Computed values

* S6Sb4Se2Si (space group R3m): MN15-L median of the energy distribution of optical transitions 4.163 eV
* GeRh2Zn (space group Fm-3m), (110) face, 10.6 Å thick layer: r2SCAN+D3(BJ)-ATM mean density of states in a window of roughly ±0.2 eV centred on EF 0.355 states/eV per atom
* Ti2Al5 (space group I4/mmm), neutral Al-on-Ti antisite, 35-atom cell: PBEsol+DMFT largest persistent d-electron local moment in the paramagnet 0.236 μ_B, largest instantaneous d-shell moment m_inst 1.666 μ_B
* YbZn11 (space group I41/amd), In substituting for Zn (site 1 of 3), 1 in 22: r2SCAN+D4 mean density of states in a window of roughly ±0.4 eV centred on EF 0.803 states/eV per atom
* IrNb4Ru5 (space group P-1): r2SCAN+SOC mean atomic volume 15.4 Å^3/atom
* chalcopyrite AgGaS2 (space group I-42d): r²SCAN bulk modulus 69 GPa; vs experimental value: bulk modulus 60 GPa (give or take 8, by high-pressure x-ray diffraction)
* CrF6NaRb2 (space group Fm-3m), (110) face, 5.9 Å thick layer: r²SCAN CBM depth below vacuum 1.87 eV
* BiDyO8V2 (space group I-4m2): SevenNet-0 (machine-learned potential) mean atomic volume 14.3 Å^3/atom